Within r²SCAN+D3(BJ), Hf$_3$S$_8$Ti (space group P2/m) is found to have a harmonic average of the effective mass of holes over crystal directions of 0.708 m₀.

A 2D sheet of MoNbSe$_4$ was studied in GFN1-xTB (tight binding), where its electronic density of states near the Fermi level (within about 0.4 eV) equals 0.600 states/eV per atom.

Within PBE+D3, hcp Cd (space group P63/mmc) is found to have a calculated band gap of 0.00 eV. Measurements on it find a band gap of 0 eV (a metal, no gap).

A (10-10) slab of Hf$_2$S (space group P6$_3$/mmc) (11.7 Å thick film) was studied in PET-OMAD-S (machine-learned potential), where its γ$_{surf}$ equals 1.97 J/m2.

Within DFT (r2SCAN), a (010) slab of BS$_3$Tl (space group P2$_1$/c) (11.8 Å thick film) is found to have an ionisation energy of 4.92 eV.

Nitrogen on the oxygen site (site 3 of 6) in MgO$_3$Zn$_2$ (space group Cm) (1 out of 18) was studied in DFT (PBE), where its calculated largest spacing between adjacent energy levels near the Fermi level equals 0.972 eV and its calculated HOMO-LUMO gap equals 0.079 eV. Experiment gives MgO3Zn2 (alloy, P63mc) a band gap of 3.99 eV (film, optical transmission).

A (001) slab of CsGaS$_2$-mC16 (11.1 Å thick film) was studied in DFT (PBE), where its γ$_{surf}$ equals 0.36 J/m2.

The (001) surface of AlCu (space group C2/m) (21.6 Å film) was studied in rVV10, where its workfunction equals 4.61 eV.

A 2D sheet of Ga$_3$In$_3$Se$_2$Te$_4$ (space group Cm) (1 monolayer) was studied in PBE+D3(BJ) (remark: doubtful), where its CBM depth below vacuum equals 3.94 eV.

A neutral silver vacancy (site 1 of 2) in 4H-Ag (36-atom cell, chemical potentials of the pure elements) was studied in MEAM (force field), where its formation enthalpy equals 0.95 eV.

Lead on the bismuth site in rhombohedral AlBiO$_3$ (space group R3c) (1 out of 8) was studied in DFT-LDA (remark: doubtful: it includes the strain energy of another functional's geometry), where its substitution energy equals 1.00 eV.

Within DFT (PBE), the (100) surface of NbMoAs4 (space group C2/m) (16.8 Å film) is found to have an electronic density of states near the Fermi level (within about 0.2 eV) of 0.480 states/eV per atom.

Within SCAN, Se substituting for Cl in Cs2AgInCl6 double perovskite (space group Fm-3m) (8.33% Se) is found to have a calculated largest spacing between adjacent energy levels near the Fermi level of 0.851 eV and a calculated HOMO-LUMO gap of 0.000 eV.

AsGa$_2$P (space group Pmn2$_1$) was studied in GFN1-xTB (tight binding), where its volume per atom equals 23.2 Å^3/atom.

Within PET-OMAD-S (machine-learned potential), a (11-20) slab of FNiV (space group R3m) (3.9 Å thick film) is found to have a γ$_{surf}$ of 1.48 J/m2.

A neutral tantalum monovacancy in C$_3$HfNbTa (space group P3m1) (24-atom cell, chemical potentials of the pure elements) was studied in DFT-LDA (remark: doubtful: it includes the strain energy of another functional's geometry), where its formation enthalpy equals 6.71 eV.